Simulation summary

Compound; Symmetry; System; Method; Remark; Result; experimental value
GaPdCr6; Pm-3, No. 200; -; r2SCAN; -; "lattice parameter a 4.581 Å; average Cr-site bond length (14 nearest neighbors) 2.663 Å"; -
Th2NAsO; Cm, No. 8; -; HSE06; -; formation energy per atom -2.44 eV/atom; -
C3H5N3O8; Cmc21, No. 36; at p = 2 GPa; HSE06+D3(BJ); doubtful; effective mass of electrons 5.82 m_0; -
Mg5HgSe4Te2; P3m1, No. 156; -; LC-ωPBE; -; theoretical band-gap energy 6.03 eV; -
MoTaS2Se2; -; 2D form, uniaxial strain ε_xx = +1%, x ∥ shortest lattice vector; WC; -; near-Fermi-level density of states (DOS, window half-width ≈ 0.2 eV) 0.517 states/eV per atom; -
Cu4Au3Rh; I4/mmm, No. 139; -; r2SCAN; -; V/N 14.0 Å³/atom; -
PbHgCu2SeTe3; Cm, No. 8; -; N12; -; V/N 29.4 Å³/atom; -
A15 IrCr3; -; -; r2SCAN; -; V/N 12.2 Å³/atom; volume = 12.71 Å³/atom (diffraction)
Pt2YGe2; P4/nmm, No. 129; at p = 12 GPa; HSE06; -; near-Fermi-level density of states (DOS, window half-width ≈ 0.2 eV) 0.293 states/eV per atom; -
In2IrBa; Cmcm, No. 63; (001) in-plane biaxial strain of +1%, no out-of-plane cell relaxation; r2SCAN; -; near-Fermi-level density of states (DOS, window half-width ≈ 0.2 eV) 0.485 states/eV per atom; -
Cu5Ni3; P4mm, No. 99; -; EAM (force field); -; V/N 11.5 Å³/atom; -
NbW2MoS8; P3m1; +2.4% uniaxial strain along [1-100], other dimensions held; HSE06; -; near-Fermi-level density of states (DOS, window half-width ≈ 0.4 eV) 0.171 states/eV per atom; -
Ga3In3Sb5As; Pm, No. 6; -; HSEsol; -; theoretical band-gap energy 0.32 eV; -
CO2-III; Cmce; at 2 GPa; PBEsol+D3; -; V/N 11.5 Å³/atom; CO2 (Pa-3) at ambient pressure: volume = 14.82 Å³/atom (150 K, diffraction)
CuSr2SO6; I4/m, No. 87; -; LDA; -; maximum local spin moment 0.512 Bohr magnetons; -
Fe2MoTiAs4; Pm, No. 6; lattice fixed to that of CrMoFe2As4; HISS; -; total magnetic moment per atom 0.75 μB/atom; -